Formula, Symmetry, System, Functional, Remark, Result, experiment
ZnS, P3m1, "-1.5% biaxial strain in the (10-10) plane, other dimensions held", Stillinger-Weber (force field), without LO-TO splitting, ω_max(Γ) 487 cm-1, unstrained ZnS (F-43m): highest zone-centre phonon 276.9 cm⁻¹ (inelastic neutron scattering at room temperature)
rocksalt zirconium monocarbide, -, under biaxial strain of -1.5% in the (110) plane, WC, -, density of states N(E) averaged over approximately E_F ± 0.2 eV 0.153 states/eV per atom; ⟨v_F⟩ 5.407 10⁵ m/s, -
TiGa2Al, #119, -, PBEsol, -, "stiffness matrix element C13 48.24 GPa; stiffness matrix element C33 222.3 GPa; stiffness matrix element C44 86.50 GPa; isotropically averaged Drude plasma energy 4.540 eV; ħω_p,ab 4.716 eV; free-carrier plasma energy in the c direction 4.167 eV", -
TlHTe, #2, -, N12, -, computed band gap E_g 0.46 eV, -
ordered Ta0.6Nb0.4N, #187, -, SevenNet-0 (machine-learned potential), -, mean atomic volume 11.0 A^3/atom, -
ordered SrMgAg2Al0.5In1.5, #8, -, PET-MAD-S 1.6 (machine-learned potential), -, G_Hill 20.55 GPa; VRH-averaged elastic modulus E 53.93 GPa; ω_max(Γ) of the simulation cell 251.3 cm-1; ΔH_mix relative to SrMgAg2In2 (P-3m1) and SrMgAg2Al2 (P-3m1) 3.841 meV per atom; Poisson's ratio (Voigt–Reuss–Hill average) 0.312; polycrystalline longitudinal elastic wave velocity v_l 3.571 km s⁻¹, -
AgMn2GaTe4, #121, -, PBEsol, -, orientationally averaged effective hole mass (harmonic average) 1.192 m₀; G_Hill 13.26 GPa; VRH-averaged elastic modulus E 36.23 GPa; maximum local spin moment 4.071 μB; Poisson's ratio (Voigt–Reuss–Hill average) 0.367, -
Mg2YPd3, #123, -, PET-MAD-S 1.6 (machine-learned potential), -, bulk modulus K 83 GPa, -
Sr4SnS5, #166, -, PET-MAD-S 1.6 (machine-learned potential), -, stiffness matrix element C44 41.97 GPa; Poisson's ratio (Voigt–Reuss–Hill average) 0.234; polycrystalline longitudinal elastic wave velocity v_l 5.009 km s⁻¹; transverse sound velocity v_t of the polycrystalline aggregate 2.953 km s⁻¹; θ_D from elastic constants 323.9 K, -
ZrW2Mo2C5, #156, -, LDA, doubtful: it includes the strain energy of another functional's geometry, formation enthalpy -0.17 eV/atom, -
ordered Sn0.25Si0.75, #59, -3% axial strain in the [010] direction, WC, -, mean atomic volume 23.2 A^3/atom, -
YAlF6, #225, -, PET-MAD-S 1.6 (machine-learned potential), without LO-TO splitting, ω_max(Γ) 652 cm-1, -
CrMn2Pt, P4/mmm, -, PET-OMat-S (machine-learned potential), -, formation enthalpy -0.21 eV/atom, -
HfIn2Tl, #119, -, HSE06, -, mean atomic volume 22.7 A^3/atom, -
AsInO3, #33, -, PBEsol0, -, computed lowest direct bandgap 4.457 eV, -
CsBi2F7, Cmmm, +0.75% uniaxial strain along [001], PET-MAD-S 1.6 (machine-learned potential), -, frequency of the lowest Γ-point optical mode (negative values denote imaginary frequencies) -32.08 cm-1, -
CaHgF4, #123, -, PBEsol, -, stiffness matrix element C33 160.1 GPa; stiffness matrix element C44 17.60 GPa; median optical transition energy E_med 10.36 eV; Poisson's ratio (Voigt–Reuss–Hill average) 0.368; polycrystalline longitudinal elastic wave velocity v_l 4.547 km s⁻¹; transverse sound velocity v_t of the polycrystalline aggregate 2.077 km s⁻¹, -
YLuSi2O7, C2, -, HSE06, -, mean atomic volume 12.8 A^3/atom, -
delafossite silver gallium oxide, #166, -3% axial strain in the [0001] direction, r²SCAN+D4, -, E(ε) − E(0) 15.48 meV per atom; stress along the uniaxial loading direction (positive for tension) -13.56 GPa, -
GaAl2N3, #71, P = 4 GPa, HSE06+BSE, -, n_BSE(589 nm) 2.421, "GaAl2N3 (alloy, P63mc): refractive index 2.174 (film, in the basal plane, prism coupling at 632.8 nm)"
BaNi2Sn2O7, I4/mmm, -, PBEsol, not the ground state; without LO-TO splitting, ω_max(Γ) 709 cm-1, -
ZnSnTe2, #166, -, HSE06, -, mean atomic volume 27.6 A^3/atom, -
TiVMo2O6, #146, under biaxial strain of +1.2% in the (0001) plane, r²SCAN+D3(BJ)-ATM, doubtful, "density of states N(E) averaged over approximately E_F ± 0.2 eV 0.182 states/eV per atom; spin polarization ratio near the Fermi energy -89.62 %; maximum local spin moment 1.731 μB; E(ε) − E(0) 1.522 meV per atom; average in-plane normal stress (+ tensile, − compressive) 2.127 GPa", -
Al5PAs2Sb2, Imm2, -, PBEsol, doubtful, static ε_r 12.4, -
MgGeF4, #38, -, HSE06+BSE, -, binding energy of the lowest Q = 0 exciton 1.012 eV; spectral position of the lowest-energy bright exciton 4.812 eV; n_BSE(589 nm) 1.870, -
ordered AlP0.5As0.25Sb0.25, #111, -, TASK, -, electron band mass 0.26 m₀, -
Mg2Ti2Au2AgZn, P-4m2, -, r2SCAN, -, calculated density 8.794 g/cm^3; nearest-neighbor distance averaged over all atoms 2.780 Å; lattice parameter a 4.562 Å; lattice constant c 6.456 Å; mean bond length between the Ti site and its 8 nearest neighbours 2.794 Å, -
Nb3C2, P4/mbm, -, SOGGA, -, density of states N(E) averaged over approximately E_F ± 0.2 eV 0.428 states/eV per atom, -
B3AlN4, #8, -, PBEsol, -, frequency of the lowest Γ-point optical mode (negative values denote imaginary frequencies) 248.6 cm-1; ⟨ε_∞⟩ 7.109; zero-frequency electronic refractive index (directional average) 2.666, -
BaCu4As2, Cmmm, -1.2% biaxial strain in the (100) plane, HSE06, -, mean atomic volume 18.5 A^3/atom, unstrained BaCu4As2 (R-3m): volume 18.09 Å³/atom (diffraction)
Ga3Al3P5As, #156, -, PET-MAD-S 1.6 (machine-learned potential), without LO-TO splitting, ω_max(Γ) 470 cm-1, -
CaGa3Al, I4mm, at 4 GPa, HSE06, -, density of states N(E) averaged over approximately E_F ± 0.2 eV 0.153 states/eV per atom, -